crystal, space group, theory, result, measured
Y3In4, "R-3, #148", r²SCAN, ε_2 at 3 eV excluding the intraband (Drude) term 12; ε_2 at 5 eV excluding the intraband (Drude) term 6.9, -
AcPdSbH, "P3m1, #156", r²SCAN, volume-normalized absorption cross section of a small nanosphere in water (400–700 nm) 14 μm²/μm³; volume-normalized absorption cross section of a small nanosphere in water (700–1350 nm) 13 μm²/μm³, -
KF·2H2O, Pmc21, GW (G0W0@r2SCAN), calculated band gap 9.9 eV, -
Na3Dy3HfS8, "R-3m, #166", r²SCAN, ab-plane effective electron mass 0.50 mₑ; electron effective mass along c 1.8 mₑ, -
Y2Ir4InSi3, "P-4m2, #115", r²SCAN, principal EFG component V_zz at the Y site 5.39 ×10²¹ V/m²; (V_xx − V_yy)/V_zz at the Y site 0.09; principal EFG component V_zz at the In site -6.76 ×10²¹ V/m²; (V_xx − V_yy)/V_zz at the In site 0.00; In quadrupolar coupling magnitude 126 MHz; highest ν_NQR(In) 21.0 MHz, -
orthorhombic YMnO3, "Pnma, #62", HSE06, maximum absolute site-projected moment within Mn spheres 3.33 μ_B, "ordered moment 3.89 μB (for Mn, 1.7 K, neutron powder diffraction)"
K2PbTh2Te6, C2/m, r2SCAN+rVV10, principal EFG component V_zz at the K site -0.60 ×10²¹ V/m²; (V_xx − V_yy)/V_zz at the K site 0.47; K quadrupolar coupling magnitude 0.872 MHz; highest ν_NQR(K) 0.452 MHz; principal EFG component V_zz at the Pb site -5.12 ×10²¹ V/m²; (V_xx − V_yy)/V_zz at the Pb site 0.39, -
C6H6OS4, "Cc, #9", r2SCAN+rVV10, principal EFG component V_zz at the O site -12.2 ×10²¹ V/m²; (V_xx − V_yy)/V_zz at the O site 0.31; O quadrupolar coupling magnitude 7.57 MHz; highest ν_NQR(O) 2.23 MHz, -